First-principles data

We ran HSE06+BSE on SiO2 (silicon(IV) oxide) in P6_322 (-0.8% uniaxial strain along [11-20]) and found that its Eb^exc of the direct-exciton ground state is 1.389 eV, its reflectance at 589 nm is 4.362 % and its index of refraction at 589 nm is 1.528. Experimentally, unstrained SiO2 (amorphous) has a refractive index of 1.46 (infrared). Experimentally, unstrained SiO2 (α-quartz, P3121) has an exciton binding energy of 0.6 eV (single crystal, approximate, absorption edge minus first exciton peak). We ran G0W0+BSE on CS14 in R-3m (at 4 GPa) and found that its Eb^exc of the direct-exciton ground state is 0.660 eV, its first bright exciton energy EX is 3.114 eV and its refractive index at 589 nm including excitonic effects is 2.629. When Sc2H2FBr3 in P3m1 (+6.75% shear strain between [11-20] and [0001]) is calculated with G0W0+BSE, the Eb^exc of the direct-exciton ground state is 0.576 eV, the first bright exciton energy EX is 4.413 eV and the refractive index at 589 nm including excitonic effects is 2.295. When AlS (aluminium monosulfide) in Cmcm (on the lattice of GaS) is calculated with HSE06+BSE, the Eb^exc of the direct-exciton ground state is 0.374 eV and the refractive index at 589 nm including excitonic effects is 2.776. We ran HSE06+BSE on BiOF in R-3m (at 9 GPa) and found that its Eb^exc of the direct-exciton ground state is 0.375 eV and its refractive index at 589 nm including excitonic effects is 2.339. When BiOF (zavaritskite, P4/nmm) at ambient pressure is measured, the refractive index is 2.213 (at 589 nm). When Xe (xenon) in Im-3m is calculated with HSE06+BSE, the Eb^exc of the direct-exciton ground state is 1.575 eV, the first bright exciton energy EX is 5.804 eV and the refractive index at 589 nm including excitonic effects is 1.598. When Xe (solid, Fm-3m) is measured, the exciton binding energy is 1 eV (Γ(3/2) exciton series, VUV absorption exciton series) and the refractive index is 1.443 (at 546.1 nm, solid at the triple point). We ran HSE06+BSE on Ge2ZrF8 in C2/m and found that its Eb^exc of the direct-exciton ground state is 1.193 eV, its first bright exciton energy EX is 4.491 eV and its refractive index at 589 nm including excitonic effects is 1.861. When C3H12GaN in R3m is calculated with HSE06+BSE, the Eb^exc of the direct-exciton ground state is 2.101 eV, the first bright exciton energy EX is 4.883 eV and the refractive index at 589 nm including excitonic effects is 1.730. We ran HSE06+BSE on TiGeO4 in I-4 (-0.75% biaxial strain in the (001) plane) and found that its Eb^exc of the direct-exciton ground state is 2.241 eV, its first bright exciton energy EX is 4.386 eV and its refractive index at 589 nm including excitonic effects is 1.739. When 2H-CuYO2 (-2.4% biaxial strain in the (10-10) plane) is calculated with G0W0+BSE, the Eb^exc of the direct-exciton ground state is 0.890 eV, the first bright exciton energy EX is 3.625 eV and the refractive index at 589 nm including excitonic effects is 2.320. We ran HSE06+BSE on CH3F2NOS in P-1 (-2% biaxial strain in the (100) plane) and found that its Eb^exc of the direct-exciton ground state is 3.023 eV, its first bright exciton energy EX is 5.405 eV and its refractive index at 589 nm including excitonic effects is 1.591. We ran HSE06+BSE on Gd2CN2O2 in P-3m1 (-0.75% biaxial strain in the (0001) plane) (remark: doubtful) and found that its Eb^exc of the direct-exciton ground state is 0.684 eV and its refractive index at 589 nm including excitonic effects is 2.057. When Ne in Fm-3m is calculated with HSE06+BSE, the Eb^exc of the direct-exciton ground state is 3.925 eV, the first bright exciton energy EX is 10.78 eV and the refractive index at 589 nm including excitonic effects is 1.163. As measured, Ne (Fm-3m) has an exciton binding of 4.22 eV (by optical transmission, on a film). When UBa2P2O10 in C2/m (+2.25% biaxial strain in the (100) plane) is calculated with HSE06+BSE (remark: doubtful), the Eb^exc of the direct-exciton ground state is 2.700 eV and the first bright exciton energy EX is 3.451 eV. We ran G0W0+BSE on LaHBrI in P-3m1 (on the lattice of YHBrI) (remark: doubtful) and found that its Eb^exc of the direct-exciton ground state is 0.455 eV, its first bright exciton energy EX is 4.315 eV and its refractive index at 589 nm including excitonic effects is 2.332. We ran HSE06+BSE on ordered Mg2Sn0.5Si0.5O4 in P3m1 (-2% uniaxial strain along [1-100]) and found that its Eb^exc of the direct-exciton ground state is 0.778 eV and its refractive index at 589 nm including excitonic effects is 1.856.